First-principles data

Formula  Symmetry  Case  Method  Remark  Result  measured
ZrTiN2  R-3m  -  r2SCAN  -  density of electronic states g(E) within roughly 0.2 eV on either side of the Fermi level 0.380 states/eV per atom; ⟨v<sub>F</sub>⟩ 6.979 10⁵ m/s  -
WSbI  No. 187  -  r²SCAN+rVV10  -  N(E<sub>F</sub>) 0.824 states/eV per atom  -
C<sub>5</sub>Si<sub>7</sub>  No. 8  -  RPBE  -  density of electronic states g(E) within roughly 0.4 eV on either side of the Fermi level 0.165 states/eV per atom  -
SnSi<sub>2</sub>O<sub>6</sub>  No. 5  -1.2% (010) biaxial strain  HSEsol  -  calculated electronic band gap 5.04 eV  -
Si4C3Ge  Cm  -3% uniaxial strain along [100]  MACE-MPA-0 (machine-learned potential)  -  volume per atom 12.8 Å³ per atom  -
marcasite FeS2  Pnnm  +2% biaxial strain in the (001) plane, other dimensions held  HSE06  -  calculated electronic band gap 1.93 eV  -
chromium disilicide (CrSi<sub>2</sub>)  No. 181  uniaxially strained by -2.4% along [0001]  HSE06  -  calculated electronic band gap 1.38 eV  unstrained CrSi2 (P6222): band gap 0.3 eV (approximate value)
C15 Pt<sub>2</sub>Ca  No. 227  -  vdW-DF2  -  Poisson's ratio ν<sub>H</sub> in the Hill approximation 0.329; polycrystalline longitudinal sound velocity 3.696 km/s; v<sub>t</sub> (polycrystal) 1.867 km/s; Debye temperature derived from elastic moduli 226.3 K  -
OsNa<sub>2</sub>Br<sub>6</sub>  No. 225  -  MACE-MPA-0 (machine-learned potential)  -  lowest zone-center optical phonon frequency (negative if imaginary) -72.90 cm⁻¹  -
barium antimonate (BaSb<sub>2</sub>O<sub>6</sub>)  No. 162  -3.6% equibiaxial strain in (11-20), other strain components zero  PBEsol  -  static dielectric constant 9.2  -
CoMnLi<sub>2</sub>As<sub>2</sub>  No. 115  -  PBE  doubtful  volume per atom 15.2 Å³ per atom  -
Sb4SeTe5  C2/m  -1.5% uniaxial strain along [100]  PW91  -  E<sub>strained</sub> − E<sub>unstrained</sub> 0.434 meV atom⁻¹; uniaxial tensile stress (negative in compression) -0.410 GPa  -
tetragonal SiS2  I-42d  -  PBEsol0  -  calculated smallest valence-to-conduction band gap at the same k-point 4.558 eV  -
PtWS4  P2/m  -  rev-vdW-DF2  -  lattice parameter a 5.334 Å; unit-cell parameter b 3.410 Å; unit cell dimension c 6.237 Å; ρ 7.427 g/cm³; average nearest-neighbor distance ⟨d<sub>NN</sub>⟩ 2.412 Å; lattice parameter β (conventional cell) 91.67 degrees  -
Hf2S2SeTe  -  sheet, +2.4% biaxial strain in its plane  PBEsol  -  E<sub>strained</sub> − E<sub>unstrained</sub> 10.38 meV atom⁻¹; average in-plane stress σ<sub>2D</sub> (+ tensile, − compressive) 1.766 N/m  -
CdGeCl<sub>6</sub>  -  2D slab  HSE06@PBE  -  ionization energy 8.68 eV  -
ordered Ge<sub>0.25</sub>Si<sub>0.75</sub>O<sub>2</sub>  No. 12  +1% (010) biaxial strain  rigid-ion Morse (force field)  -  volume per atom 8.7 Å³ per atom  -
GaIn<sub>2</sub>Sb<sub>3</sub>  No. 119  +3% (001) biaxial strain  PBE+D3  -  calculated electronic band gap 0.00 eV  -
AlAgPtRu  No. 216  -  revPBE  -  volume per atom 15.5 Å³ per atom  -
TiSiC2  P3m1  -  PET-OMat-S (machine-learned potential)  -  incompressibility 178 GPa  -
Ga3P2Sb  P3m1  -  r2SCAN  doubtful: it includes the strain energy of another functional's geometry  formation energy per atom -0.34 eV per atom  -
NiRuGeSi  No. 11  +3% (010) biaxial strain  PET-OMat-S (machine-learned potential)  -  E<sub>strained</sub> − E<sub>unstrained</sub> 20.27 meV atom⁻¹; average in-plane stress (σ<sub>xx</sub> + σ<sub>yy</sub>)/2 (tensile > 0) 8.075 GPa  -
MoNi  No. 187  -  r²SCAN+rVV10  without LO-TO splitting  top zone-centre optical mode 264 cm⁻¹  -
Fe2CoPd2Ni  Amm2  -1.5% uniaxial strain along [010]  PET-OMat-S (machine-learned potential)  -  volume per atom 12.8 Å³ per atom  -
Ga3AlN4  P3m1  -  GFN1-xTB (tight binding)  without LO-TO splitting  top zone-centre optical mode 521 cm⁻¹  -
BiCuF<sub>4</sub>  No. 166  at p = 2.5 GPa  r2SCAN  -  volumetric change -3.161 %  -
TiPS3  C2/m  -  PET-OMat-S (machine-learned potential)  doubtful: it includes the strain energy of another functional's geometry  formation energy per atom -0.70 eV per atom  -
Cu<sub>2</sub>CsI<sub>3</sub>  No. 63  +1.5% (010) biaxial strain  PBEsol  -  volume per atom 34.7 Å³ per atom  unstrained Cu2CsI3 (Cmcm): volume 34.94 Å³/atom (diffraction)
AuIrTi<sub>6</sub>  No. 200  -  PBE  doubtful: it includes the strain energy of another functional's geometry  formation energy per atom -0.45 eV per atom  -
NbAlC<sub>2</sub>  No. 156  -  AM05  doubtful: it includes the strain energy of another functional's geometry  formation energy per atom 0.14 eV per atom  -
gallium phosphide (GaP)  No. 166  -  MS2  -  volume per atom 20.7 Å³ per atom  GaP (F-43m): volume 20.24 Å³/atom (diffraction)
Al<sub>2</sub>GaSc<sub>3</sub>N<sub>6</sub>  No. 8  -  r2SCAN  -  calculated electronic band gap 3.27 eV  -